{"formula": "V₂ZrHfSi₄", "sg": "No. 25", "case": "on the lattice of HfZrTi2Si4", "xc": "GGA-PBEsol", "density of states within about 0.2 eV of the Fermi level [states/eV per atom]": 0.560}
{"formula": "MnGaAlTe4", "case": "sheet", "xc": "GGA-PBEsol", "computed band gap [eV]": 0.00}
{"formula": "wurtzite AlP", "sg": "P63mc", "case": "at 8 GPa", "xc": "GW (G0W0@PBE)", "computed smallest direct gap [eV]": 3.584, "experiment": "AlP (F-43m) at ambient pressure: smallest direct gap = 3.62 eV"}
{"formula": "AlN", "xc": "SevenNet-0+D3(BJ) (machine-learned potential)", "volume [Å³ per atom]": 10.4, "experiment": "volume = 10.43 Å³/atom (diffraction)"}
{"formula": "ZnMg₃O₄", "sg": "No. 12", "case": "-1.2% biaxial strain in the (001) plane", "xc": "GGA-PBEsol", "energy relative to the unstrained cell [meV/atom]": 3.164, "mean in-plane stress, positive in tension [GPa]": -4.295}
{"formula": "Nowotny–Juza ZnLiP", "case": "+1% biaxial strain in the (001) plane", "xc": "GGA-PBE", "hole mass (harmonic mean over directions) [m_e]": 0.215}
{"formula": "MoWSe₄", "sg": "No. 187", "xc": "PBE+rVV10L", "hole mass (harmonic mean over directions) [m_e]": 1.000}
{"formula": "Sn₃GeO₈", "sg": "No. 71", "case": "+0.5% biaxial strain in the (100) plane", "xc": "vdW-DF-C09", "hole mass (harmonic mean over directions) [m_e]": 1.405}
{"formula": "VSi3", "sg": "Pm-3n", "xc": "r2SCAN+rVV10", "net magnetic moment [μB per atom]": 0.34}
{"formula": "cubic ScN", "case": "+0.5% uniaxial strain along [001]", "xc": "GGA-PBEsol", "density [g/cm³]": 4.364, "mean distance to the nearest neighbour [Å]": 2.234, "shortest distance from Sc to its first shell of neighbours [Å]": 2.234, "longest distance from Sc to its first shell of neighbours [Å]": 2.247, "mean transverse strain [%]": -0.099, "experiment": "unstrained ScN (cubic, Fm-3m): density = 4.21 g/cm³ (theoretical (fully dense) density)"}
{"formula": "CuCoFe", "sg": "No. 156", "case": "on the lattice of FeCoPt", "xc": "GGA-PBEsol", "mean distance to the nearest neighbour [Å]": 2.517, "mean distance from the Cu site to its 12 nearest neighbours [Å]": 2.639}
{"formula": "Ga₆P₄SbAs", "sg": "No. 6", "case": "-1.2% biaxial strain in the (001) plane", "xc": "HSE06@PBE", "computed band gap [eV]": 1.16}
{"formula": "AlIn₂N₃", "sg": "No. 44", "xc": "HSE06@PBE", "computed smallest direct gap [eV]": 1.582}
{"formula": "ZnCdS₂", "sg": "No. 156", "xc": "r2SCAN meta-GGA", "computed band gap [eV]": 1.94}
{"formula": "Cd2PCl", "sg": "P4mm", "xc": "DFT-LDA", "volume [Å³ per atom]": 22.1}
{"formula": "AlGa₂B₂N₅", "sg": "No. 44", "xc": "HSE06@PBE", "computed band gap [eV]": 4.18}